1. HfSnSe2Te2, sheet: rSCAN N(E) within ~0.2 eV of EF 0.241 states/eV per atom
2. tetragonal FeNi (space group P4/nmm, #129), biaxially strained by +1% in the (110) plane: WC N(E) within ~0.2 eV of EF 0.926 states/eV per atom, mean Fermi velocity ⟨vF⟩ 3.037 10⁵ m/s, spin polarization near EF -39.74 %, highest spin moment of any atom 2.534 Bohr magnetons [lab value: unstrained FeNi (alloy, Fm-3m): ordered moment = 2.6 μB (for Fe, neutron diffuse scattering)]
3. B1 GeC: GFN1-xTB (tight binding) N(E) within ~0.2 eV of EF 0.469 states/eV per atom, mean Fermi velocity ⟨vF⟩ 5.410 10⁵ m/s, G_Hill 106.6 GPa, Young's modulus (Voigt–Reuss–Hill average) 262.9 GPa, elastic tensor component C11 291.3 GPa, elastic tensor component C12 100.7 GPa
4. LaCu2In (space group Fm-3m): DFT (PBEsol) N(E) within ~0.2 eV of EF 0.393 states/eV per atom, mean Fermi velocity ⟨vF⟩ 5.408 10⁵ m/s
5. ReMoS₄, 2D slab, isotropic in-plane strain of +0.8%: DFT (PBEsol) (remark: doubtful: the average over energy may be far from the value at the Fermi level itself, and can even change the other way) N(E) within ~0.2 eV of EF 0.572 states/eV per atom
6. tetragonal Ni₆PdMn (space group P4/mmm, #123): DFT (LDA) N(E) within ~0.2 eV of EF 1.587 states/eV per atom, spin polarization near EF -32.64 %, highest spin moment of any atom 3.067 Bohr magnetons
7. tetragonal Be₂NaGe₂ (space group P4/nmm, #129), same cell size and shape as CaBe₂Ge₂: DFT (PBE) N(E) within ~0.2 eV of EF 0.302 states/eV per atom
8. Pb2SnRuO6 (space group P4/mmm): BLYP N(E) within ~0.2 eV of EF 0.430 states/eV per atom
9. tetragonal Cu₂Ni₂Co (space group I4/mmm, #139): revPBE N(E) within ~0.2 eV of EF 1.296 states/eV per atom, spin polarization near EF -72.35 %, highest spin moment of any atom 1.762 Bohr magnetons
10. cubic MoBaO₃, biaxially strained by +1% in the (110) plane: TPSS (remark: doubtful: the k-mesh, or the interpolation on it, may be too coarse) N(E) within ~0.2 eV of EF 0.379 states/eV per atom
11. orthorhombic ordered Sn₀.₅Ge₀.₅ (space group Imm2, #44): DFT (LDA) (remark: doubtful) N(E) within ~0.2 eV of EF 0.122 states/eV per atom
12. orthorhombic MnVZrSc (space group Pmmm, #47): DFT (PBEsol) (remark: not the ground state) N(E) within ~0.2 eV of EF 1.411 states/eV per atom, mean Fermi velocity ⟨vF⟩ 2.367 10⁵ m/s, spin polarization near EF -34.12 %, highest spin moment of any atom 1.734 Bohr magnetons
13. Zn4ZrSb2As2 (space group P4/mmm), -3% biaxial strain in the (001) plane: DFT (r2SCAN) N(E) within ~0.2 eV of EF 0.292 states/eV per atom, mean in-plane stress σ∥ (positive = tensile) -4.194 GPa
14. beta-Ti: DFT (PBEsol) N(E) within ~0.2 eV of EF 2.143 states/eV per atom, mean Fermi velocity ⟨vF⟩ 3.064 10⁵ m/s
15. orthorhombic WVN₂ (space group Pmm2, #25), uniaxially strained by -0.8% along [001]: LAK N(E) within ~0.2 eV of EF 0.482 states/eV per atom, mean Fermi velocity ⟨vF⟩ 3.905 10⁵ m/s, energy relative to the unstrained structure 1.299 meV/atom, uniaxial stress (tension positive) -4.912 GPa
16. famatinite Cu3SbS4 (space group I-42m), +3% biaxial strain in the (100) plane: DFT (LDA) N(E) within ~0.2 eV of EF 0.300 states/eV per atom, energy relative to the unstrained structure 9.013 meV/atom, mean in-plane stress σ∥ (positive = tensile) 2.511 GPa